compound & symmetry & system & observed & method & remark & result \\
\hline
L12 PtNi$_{3}$ & - & - & saturation moment per atom = 0.38 μB (Cu3Au type (L1_2), ordered, annealed, ordered; extrapolated to 0 K) & r2SCAN meta-GGA & - & magnetization M 0.70 μ_B/atom \\
Hf$_{2}$Si$_{3}$C$_{5}$ & R3m & +3% biaxial strain in the (0001) plane & - & SCAN & - & hole effective mass (harmonic mean over directions) 0.750 m0 \\
SrHF & F-43m & - & - & PET-OMat-S (machine-learned potential) & - & min. optical phonon freq. at Γ (imag. as negative) 205.8 cm⁻¹ \\
GaB$_{2}$N$_{3}$ & R32 & - & - & rVV10 & - & m$_{e}$* 0.56 m0 \\
calcite-type VBO3 & R-3c & - & - & MACE-MPA-0 (machine-learned potential) & - & Hill-averaged shear modulus G$_{H}$ 73.98 GPa; Hill Young's modulus E$_{H}$ 196.9 GPa; C$_{11}$ 345.2 GPa; C$_{12}$ 185.9 GPa; C$_{13}$ 118.0 GPa; C$_{33}$ 254.8 GPa \\
TaNbO5 & P21/m & at 4 GPa & - & GLLB-SC & - & calculated E$_{g}$ (direct) 4.927 eV \\
Sn$_{8}$S$_{2}$Se$_{3}$Te$_{3}$ & Pmm2 & +2% biaxial strain in the (010) plane & - & DFT (PBE) & - & maximum distance from Te to its first-shell neighbors 3.496 Å; lattice strain perpendicular to the (010) planes -1.246 % \\
Mn$_{4}$O$_{3}$S$_{3}$ & R32 & +1.5% biaxial strain in the (0001) plane & - & HSEsol & - & magnetization M 0.00 μ_B/atom \\
indium scandium oxide InScO$_{3}$ & R32 & - & - & MACE-MPA-0+D3(BJ) (machine-learned potential) & - & C$_{44}$ 70.75 GPa; Poisson's ratio from the Hill-averaged bulk and shear moduli 0.316; longitudinal acoustic velocity (polycrystalline average) 6.832 km/s; polycrystalline transverse sound velocity 3.545 km/s; Debye temperature from elastic wave velocities 510.2 K \\
magnesium cadmium sulfide MgCdS$_{2}$ & R-3m & at 4 GPa & - & DFT (PBE) & - & calculated E$_{gap}$ 1.42 eV \\
Mn-Pd-Ni compound MnPdNi$_{2}$ & P4mm & - & - & DFT (PBE) & - & atomic volume 12.9 Å3/atom \\
WSSe & P3m1 & +1.5% uniaxial strain along [11-20] & - & PBE+D3(BJ) & - & atomic volume 18.8 Å3/atom \\
hexagonal delafossite ScCuO$_{2}$ & - & - & ScCuO2 (3-layer polytype, R-3m): optical gap = 3.88 eV (powder, UV-vis absorption spectra) & HSE06 hybrid DFT & - & calculated E$_{gap}$ 3.69 eV \\
CrWN2 & Pmm2 & - & - & PET-OMAD-S (machine-learned potential) & - & atomic volume 9.0 Å3/atom \\
SnGeO4 & I41md & +1.5% biaxial strain in the (001) plane & - & DFT (PBEsol) & - & min. optical phonon freq. at Γ (imag. as negative) 123.8 cm⁻¹ \\
Ga$_{4}$Al$_{4}$Sb$_{5}$As$_{3}$ & P3m1 & - & - & DFT-LDA & - & ΔE$_{f}$ -0.21 eV/atom \\
Zr$_{2}$GeSiO$_{8}$ & I-4 & +3% biaxial strain in the (110) plane & - & GW (G₀W₀@PBE) & - & calculated E$_{g}$ (direct) 5.723 eV \\
bcc Ru & - & - & - & rev-vdW-DF2 & doubtful: the cell is unstable against strain in DFT & C$_{11}$ 59.63 GPa; C$_{12}$ 419.8 GPa; C$_{44}$ 183.6 GPa \\
SiC & Imm2 & -1.5% biaxial strain in the (001) plane & unstrained SiC (cubic, F-43m): smallest direct gap = 6.0 eV (300 K) & r2SCAN meta-GGA & - & calculated E$_{g}$ (direct) 1.132 eV \\
Zn$_{3}$HgSe$_{2}$Te$_{2}$ & Pmm2 & +1% uniaxial strain along [100] & - & DFT (PBEsol) & - & atomic volume 26.8 Å3/atom \\
akimotoite (MgSiO3) & R-3 & - & MgSiO3 (enstatite, Pbca): band gap = 8.8 eV (300 K, normal-incidence specular reflectance) & mBJ & - & calculated E$_{g}$ (direct) 8.111 eV \\
HgK$_{2}$SiSe$_{4}$ & I-4 & - & - & PET-MAD-S 1.6 (machine-learned potential) & - & C$_{11}$ 43.05 GPa; C$_{12}$ 30.99 GPa; C$_{13}$ 18.86 GPa; C$_{33}$ 22.68 GPa; C$_{44}$ 11.23 GPa \\
barium cobalt molybdenum oxide Ba$_{4}$Co$_{6}$MoO$_{16}$ & Fmm2 & - & - & r2SCAN meta-GGA & - & maximum site-projected spin moment 2.860 μB \\
Au2CuSn3 & P63/mcm & - & - & DFT (PBE) & - & density of states within about 0.4 eV of the Fermi energy 0.376 states/eV per atom; Hill-averaged shear modulus G$_{H}$ 28.37 GPa; Hill Young's modulus E$_{H}$ 75.51 GPa; C$_{11}$ 103.4 GPa; C$_{12}$ 61.88 GPa; C$_{13}$ 48.02 GPa \\
Eu-Zn compound EuZn$_{3}$ & Fm-3m & - & - & DFT (PBEsol) & - & calculated E$_{gap}$ 0.00 eV \\
ruthenium nickel silicide RuNiSi & F-43m & - & - & DFT (PBEsol) & - & min. optical phonon freq. at Γ (imag. as negative) 223.6 cm⁻¹ \\
AgNa$_{3}$H$_{4}$O$_{4}$ & Cm & - & - & DFT (PBEsol) & - & ΔE$_{f}$ -1.11 eV/atom \\
VS2 & - & sheet & - & WC & - & electron work function 5.56 eV \\
Pb3STe2 & P-3m1 & - & - & DFT (PBEsol) & doubtful: it includes the strain energy of another functional's geometry & ΔE$_{f}$ -0.39 eV/atom \\
α-PbO2-type SnO2 & Pbcn & at 7.5 GPa & SnO2 (Pbcn): band gap = 3.74 eV (film, optical transmission) & DFT (PBEsol) & - & calculated E$_{gap}$ 1.60 eV \\
Zn$_{5}$S$_{3}$SeTe & R3m & -1.2% biaxial strain in the (0001) plane & - & DFT-LDA & doubtful: the gap is so narrow that the bands may be crossed or inverted & calculated E$_{gap}$ 0.13 eV \\
barium lead ruthenium oxide BaPbRu$_{2}$O$_{6}$ & Imm2 & - & - & AM05 & - & atomic volume 12.5 Å3/atom \\